Simulation summary

| compound | space group | system | functional | result | experiment |
|---|---|---|---|---|---|
| wurtzite indium(III) nitride | - | (101̄0) face, 6.2 Å slab | PBE | surface energy 1.1 J/m2 | - |
| monoclinic lithium carbonate | - | (001) face, 11.5 Å slab | RPBE | theoretical band gap 4.9 eV | bulk Li2CO3 (C2/c): optical gap = 7.5 eV (roughly, between 7.1 and 7.6 eV by the onset's assumed shape, at 295 K, by reflection electron energy loss spectroscopy) |
| Ge2 N2 O1 | #44 | (110) face, 8.8 Å slab | PBE | electron affinity 5.1 eV | - |
| zinc-blende aluminium phosphide | #216 | - | CHGNet 0.3.0 (machine-learned potential) | maximum zone-centre phonon frequency ω_max of the modelled cell 279.9 cm-1 | - |